Simulation summary

Ni2SSe in P-6m2 / PBEsol / atomic volume 13.8 Å³ per atom
holmium nickel phosphide (Ho$_2$Ni$_{12}$P$_7$) in P$\bar{6}$ / PBE / atomic volume 12.3 Å³ per atom
ordered WSe$_{1.25}$Te$_{0.75}$ in Cm, -0.8% biaxial strain in the (100) plane / PET-OMAD-S+D3(BJ) (machine-learned potential) / atomic volume 20.2 Å³ per atom
GaInN2 in P3m1, at 0.5 GPa / PET-OMat-S (machine-learned potential) / atomic volume 13.9 Å³ per atom
ordered Zr$_{0.5}$Ti$_{0.5}$Ge in R$\bar{3}$m, +1.6% uniaxial strain along [0001] / PET-MAD-S 1.6 (machine-learned potential) / atomic volume 18.8 Å³ per atom
titanium dioxide (TiO$_2$) in P6$_2$22 / Buckingham (force field) / atomic volume 21.4 Å³ per atom [measured: TiO2 (P42/mnm): volume = 10.40 Å³/atom (diffraction)]
Ba3Hf3Al2C2 in P-4m2 / PBE / atomic volume 24.8 Å³ per atom
Sn2SeTe in R-3m / PBE / atomic volume 30.1 Å³ per atom
Mg3CdZn4S8 in Pm / PBE / atomic volume 22.0 Å³ per atom
ordered Mg$_{0.5}$Zn$_{0.5}$O in I$\bar{4}$2d, +0.5% biaxial strain in the (100) plane / MACE-MPA-0 (machine-learned potential) / atomic volume 12.3 Å³ per atom
barium copper gallium phosphide (BaCuGaP$_2$) in I$\bar{4}$m2, -0.5% uniaxial strain along [100] / SevenNet-0 (machine-learned potential) / atomic volume 21.0 Å³ per atom
cubic cesium germanium bromide in Pm$\bar{3}$m, at 0.5 GPa / PBE / atomic volume 34.6 Å³ per atom
manganese aluminum oxide (MnAlO$_3$) in P$\bar{1}$, -1.2% biaxial strain in the (001) plane / PBE / atomic volume 9.5 Å³ per atom
ordered In$_{0.5}$Ga$_{0.5}$Sb in P3m1 / PBE / atomic volume 33.3 Å³ per atom
In2SeS in Pmn21, at 2 GPa / PET-OMat-S (machine-learned potential) / atomic volume 24.7 Å³ per atom
ordered Al$_{0.75}$In$_{0.25}$As in P$\bar{4}$3m, -1% uniaxial strain along [110] / MACE-MPA-0+D3(BJ) (machine-learned potential) / atomic volume 24.0 Å³ per atom
HfNb2N3 in I4/mmm, -1% uniaxial strain along [001] / PET-MAD-S 1.6 (machine-learned potential) / atomic volume 11.1 Å³ per atom
Be2RuPt in P4/mmm, at 8 GPa / PBEsol / atomic volume 10.5 Å³ per atom
Y-Ni-Ga compound YNiGa$_3$ in Cmmm / LAK / atomic volume 18.8 Å³ per atom
SnGeSiO6 in P2 / PBE / atomic volume 17.7 Å³ per atom
In5AlSb4As2 in Cm / LDA / atomic volume 30.7 Å³ per atom
iridium ditelluride (IrTe$_2$) in C2/m / PW91 / atomic volume 25.0 Å³ per atom [measured: IrTe2 (C2): volume = 23.77 Å³/atom (100 K, diffraction)]
cadmium scandium tin oxide (CdSc$_2$SnO$_6$) in P$\bar{6}$m2, at 9 GPa / PBE / atomic volume 12.7 Å³ per atom
ordered Cd$_{0.5}$Zn$_{0.5}$SnO$_3$ in R3, -0.75% biaxial strain in the (10-10) plane / SevenNet-l3i5 (machine-learned potential) / atomic volume 12.6 Å³ per atom